Sc₃VO₆ in R3; r²SCAN; atomic volume: 11.3 Å³ per atom
Zr₂CuAs₂ in P6₃/mmc; LDA; formation energy from the elements: -0.89 eV atom⁻¹
Ni4Mo3WSe16 in C2; GGA-PBEsol; calculated band gap Eg: 0.00 eV
alpha-TiPt; HSE06; calculated band gap Eg: 0.00 eV
Ti₃C₂Si MAX phase, (101̄0) biaxial strain, ε = +1%; HSEsol; calculated band gap Eg: 0.00 eV; vs experiment: unstrained Ti3C2Si (P63/mmc): band gap = 0 eV (a metal, no gap)
Mn2IrN in P-6m2; SevenNet-0 (machine-learned potential) (remark: without LO-TO splitting); highest Γ-point phonon frequency: 543 1/cm
AgBr3 in R-3m; HSE06; atomic volume: 32.7 Å³ per atom
BaMgCu₂P₂ in P3̄m1, (101̄0) biaxial strain, ε = -3%; HSE06; average DOS within approximately ±0.2 eV of the Fermi level: 0.025 states/eV per atom
C8H9N3O2Se2 in P-1; HSE06+D3(BJ); bulk elastic modulus: 13 GPa
ZrTi₃Co₂Ni₂Ge₄ in Pm, P = 4.5 GPa; SevenNet-l3i5 (machine-learned potential); atomic volume: 14.0 Å³ per atom
C₄H₆N₄O₃S₂ in P1̄, P = 1 GPa; MACE-MPA-0+D3(BJ) (machine-learned potential) (remark: doubtful: it relaxed to a cell whose proportions differ from the given one's by over 8%); atomic volume: 10.6 Å³ per atom; vs experiment: C4H6N4O3S2 (P-1) at ambient pressure: volume = 10.81 Å³/atom (100 K, diffraction)
SrAgSb in P-6m2, on the lattice of BaAgSb; GGA-PBEsol; average DOS within approximately ±0.2 eV of the Fermi level: 0.183 states/eV per atom